Simulation summary

crystal; space group; case; lab value; theory; remark; result
triclinic Ag23Hg(CO4)(AsO4)7; P1; -; -; DFT-r2SCAN; -; formation energy per atom -0.7 eV atom⁻¹
TiTa2WP4; Pmm2; (103) surface; -; DFT-r2SCAN; -; surface energy γ 2.2 J/m^2
monoclinic SnGe7Si2; P21; -; -; DFT-r2SCAN; -; "crystal density 4.89 g/cm³; formation energy with respect to competing phases 37 meV per atom; cohesive energy of the solid 3.93 eV atom⁻¹"
orthorhombic europium gallium oxide (Eu3GaO); Imma; (110) facet; -; DFT-r2SCAN; -; surface energy γ 0.9 J/m^2
tetragonal SnCl2F2; I41/a; -; -; DFT-r2SCAN; -; magnetic moment 0.0 μB per atom
monoclinic Sr5LaAlHf3Ge2O18; C2; -; -; DFT-r2SCAN; -; formation energy per atom -3.2 eV atom⁻¹
Os2B3; P63/mmc; -; -; the RPA on formation and cohesion (on r2SCAN's orbitals); -; "RPA formation energy -0.23 eV atom⁻¹; cohesive energy E_coh from ACFDT-RPA 7.06 eV atom⁻¹"
tetragonal cesium silicide (CsSi); I41/acd; -; -; r2SCAN+rVV10; -; "crystal density 3.66 g/cm³; cohesive energy of the solid 2.99 eV atom⁻¹"
monoclinic Sr8Bi3SbTe2; Pm; -; -; r2SCAN+rVV10; -; formation energy per atom -1.3 eV atom⁻¹
tetragonal Ti10SiSb5; I422; -; -; DFT-r2SCAN; -; formation energy per atom -0.6 eV atom⁻¹
orthorhombic Zr2O3Te; Pcca; -; -; r2SCAN+rVV10; -; formation energy per atom -3.1 eV atom⁻¹
(100)-oriented monoclinic Bi4Sb3Te surface; Pm; -; -; RPBE; relaxed again to a volume 9% larger than its try's; E_ads of CO (RPBE) -0.01 eV
YB3O6; P-1; (001) surface; -; r2SCAN+rVV10; -; ionisation energy 7.7 eV
CsPd2As2; Cmcm; -; -; DFT-r2SCAN; -; "crystal density 6.17 g/cm³; formation energy with respect to competing phases -56 meV per atom; cohesive energy of the solid 3.49 eV atom⁻¹; DOS at the Fermi level 0.29 per eV per atom"
tetragonal Ta3Co2Pd2 intermetallic; I4/mmm; non-spin-polarized; -; DFT-r2SCAN; -; formation energy per atom -0.1 eV atom⁻¹
cubic magnesium tungsten nitride (Mg3WN4); I-43m; -; -; DFT-r2SCAN; -; "shear elastic modulus 127 GPa; elastic modulus (E) 309 GPa"
tetragonal KMgBi intermetallic; P4/nmm; -; -; r2SCAN+rVV10; -; mean atomic volume 33 Å³/atom
L21 Co2MnSi; -; -; saturation moment per atom 1.275 μB (L2_1 full Heusler); DFT-r2SCAN; -; magnetic moment 1.2 μB per atom
B2 LaCd; -; -; -; DFT-r2SCAN; -; bulk modulus 47 GPa
triclinic In15IrV15AsO64; P1; -; -; r2SCAN with spin-orbit coupling; -; "split-off energy Δ0 at the VBM in r²SCAN 0.511 eV; r2SCAN spin splitting at the valence band maximum 13 meV; coefficient of the k-linear term in the valence-band-edge spin splitting calculated with r2SCAN 0.09 eV Å; Rashba-like share of the spin pattern at the top of the valence band (r2SCAN meta-GGA) 14 %; single-axis spin fraction at the valence band edge in r²SCAN 93 %"
trigonal Zr9C2N4; P-3c1; -; -; DFT-r2SCAN; -; "shear elastic modulus 100 GPa; elastic modulus (E) 257 GPa"
Sc2IF5; Cmmm; -; -; DFT-r2SCAN; -; "crystal density 2.98 g/cm³; formation energy with respect to competing phases 20 meV per atom; cohesive energy of the solid 5.48 eV atom⁻¹"
cubic MnCo7 intermetallic; Fm-3m; (100) facet; -; DFT-r2SCAN; -; surface energy γ 2.4 J/m^2
hexagonal La4Ni17Ru3 intermetallic; P-62m; -; -; DFT-r2SCAN; -; formation energy per atom -0.2 eV atom⁻¹